[HSE06@PBE] cubic SrF2 in Fm-3m, #225, indium-for-strontium substitution, 1 in 8: calculated widest band gap in the vicinity of the Fermi level = 4.779 eV, calculated energy gap between occupied and unoccupied states = 1.179 eV, total spin moment per cell = 0.994 Bohr magnetons, maximum atom-resolved spin moment = 0.340 Bohr magnetons
[WC] (110) CsCl-type SrCd surface, 16.9 Å film (remark: doubtful: it includes the strain energy of another functional's geometry): surface energy per unit area = 0.60 J/m2
[r²SCAN+rVV10] MoSeTe in Cm, #8: average layer spacing d_avg = 6.896 angstrom
[HSE06@PBE] HAlO2 in Cmc2_1, #36, two-dimensional crystal, 2 layers: calculated energy gap = 6.05 eV
[DFT (PBEsol)] Zr3CN2 in I4/mmm, #139: DOS within ~0.4 eV of E_F = 0.260 states/eV per atom
[DFT-LDA] SnSb in P4/mmm, (100) surface, 9.3 Å film: DOS within ~0.2 eV of E_F = 0.557 states/eV per atom
[optB88-vdW] Bi3Te2Se in P3m1, neutral Se vacancy (site 2 of 2), 36-atom cell, from the pure elements (remark: doubtful: it includes the strain energy of another functional's geometry): defect formation energy = 1.79 eV
[PBE+D3(BJ)] HfZrTiSe6 (hafnium zirconium titanium selenide) in P3m1, #156 (remark: doubtful): DOS within ~0.4 eV of E_F = 0.216 states/eV per atom
[LAK] Li2TaNbO6 (lithium tantalum niobium oxide) in R3, #146, mercury-for-lithium substitution (site 2 of 2), 1 in 8 (remark: doubtful: it includes the strain energy of another functional's geometry): energy of substitution = 6.75 eV
[DFT (PBEsol)] Sc2O2S in P63/mmc, Ti substituting for Sc, 1 in 12 (remark: doubtful: the moment doesn't fit the electron count, so bands are partly filled on this k-mesh): total spin moment per cell = 0.874 Bohr magnetons, maximum atom-resolved spin moment = 0.641 Bohr magnetons
[DFT-LDA] rhombohedral CrCl3: maximum atom-resolved spin moment = 2.749 Bohr magnetons; vs expt.: ordered moment 2.86 μB (for Cr, at 5.5 K, by neutron diffraction, on a single crystal)
[HSEsol] MoWSSe3 in P3m1 (remark: doubtful: the step to a band edge, which was taken from another method's bands, may not hold here): calculated widest band gap in the vicinity of the Fermi level = 1.182 eV, calculated energy gap between occupied and unoccupied states = 1.182 eV
[DFT (PBEsol)] TaWMoSi6 (tantalum tungsten molybdenum silicide) in Fmm2, #42, (100) facet, 6.8 Å film: surface energy per unit area = 2.44 J/m2
[PW91] ZrTi2C (zirconium titanium carbide) in P6_3/mmc, #194 (remark: doubtful: it includes the strain energy of another functional's geometry): formation energy from the elements = -0.48 eV atom⁻¹
[PBE+D3] In4BP5 in Cm: calculated energy gap = 0.33 eV
[DFT (PBEsol)] (11-20) intermetallic AuAlSn2 surface in P-3m1, #164, 6.8 Å film: average distance from each atom to its closest neighbor = 2.713 angstrom, film thickness t from the outermost nuclear positions = 4.765 angstrom, shortest interatomic distance d_min = 2.582 angstrom
[DFT (PBEsol)] (10-10) B4 MgO surface, 14.3 Å film: calculated energy gap = 2.88 eV; vs expt.: bulk MgO (Fm-3m): band gap 7.7 eV (approximate)
[WC] Mg2CdSe2S in Cmc2_1, #36 (remark: doubtful: it includes the strain energy of another functional's geometry): energy of mixing ΔE_mix (reference states: Cd3Se2S and Mg3Se2S, both in space group Cmc21) = 8.818 meV per atom
[HSE06 hybrid DFT] SnPtSSe3 in Pm, #6 (remark: doubtful: the step to a band edge, which was taken from another method's bands, may not hold here): calculated energy gap = 0.41 eV
[SevenNet-l3i5 (machine-learned potential)] NbMoN2 (niobium molybdenum nitride) in Imm2, #44: shear modulus (VRH average) = 122.8 GPa, Hill-averaged Young's modulus = 322.2 GPa, Poisson's ratio ν_H in the Hill approximation = 0.312
[optB88-vdW] β-Ag2Te (remark: doubtful: it includes the strain energy of another functional's geometry): formation energy from the elements = 0.01 eV atom⁻¹; vs expt.: formation enthalpy -36 kJ/mol (monoclinic, 298 K)
[PET-OMAD-S (machine-learned potential)] hcp Fe in P63/mmc, (10-11) surface, 9.3 Å film: surface energy per unit area = 3.18 J/m2; vs expt.: Fe (Im-3m): mean surface energy 2.1 J/m² (generally measured just below the melting point)
[DFT (PBE)] TiSi in Cmmm, (010) surface, 16.4 Å film: calculated energy gap = 0.00 eV; vs expt.: bulk TiSi (Pnma): band gap 0 eV (metallic, no gap)
[DFT (PBE)] (010) MgCd2SeTe2 surface in Cm, #8, 9.0 Å film: calculated minimum direct band gap = 1.798 eV